CoSn-type RhPb
functional: HSE06, corrected for spin-orbit coupling
heat of formation: -0.26 eV atom⁻¹
expt.: formation enthalpy = -33 kJ/mol (high-temperature direct synthesis calorimetry)

alpha-Mg3Bi2 in P-3m1
functional: AM05
heat of formation: -0.20 eV atom⁻¹
expt.: formation enthalpy = -36.5 kcal/mol

Nd3Te4 in I-43d
functional: r2SCANh
heat of formation: -1.75 eV atom⁻¹

alpha-SnS
functional: rVV10
heat of formation: -0.55 eV atom⁻¹
expt.: formation enthalpy = -100 kJ/mol (298 K)

Ti5Ge3 in P63/mcm
functional: DFT-PBE
heat of formation: -0.70 eV atom⁻¹
expt.: formation enthalpy = -558.4 kJ/mol (powder, 298 K, Knudsen effusion mass spectrometry)

LuAg2 in I4/mmm
functional: PBE0
heat of formation: -0.32 eV atom⁻¹

alpha-PdSn2
functional: r2SCAN+rVV10
heat of formation: -0.37 eV atom⁻¹
expt.: formation enthalpy = -150 kJ/mol (at 300 K, by direct drop calorimetry)

Ta3N5 in Cmcm
functional: revTPSS
heat of formation: -1.00 eV atom⁻¹
expt.: formation enthalpy = -849.8 kJ/mol (powder, high-temperature oxide melt drop solution calorimetry)

tetragonal BiOCl
functional: r2SCAN+rVV10, corrected for spin-orbit coupling
heat of formation: -1.34 eV atom⁻¹
expt.: formation enthalpy = -365.3 kJ/mol, or -1.262 eV/atom (E0_1 type, 298 K)

cubic BaTiO3 in Pm-3m
functional: DFT-PBE
heat of formation: -3.09 eV atom⁻¹
expt.: BaTiO3 (P4mm): formation enthalpy = -397.6 kcal/mol (298 K)

wolframite-type NiWO4
functional: LAK
heat of formation: -2.16 eV atom⁻¹
expt.: formation enthalpy = -1128.8 kJ/mol (monoclinic, 298 K)

kosmochlor (NaCrSi2O6)
functional: DFT (r2SCAN)
heat of formation: -2.78 eV atom⁻¹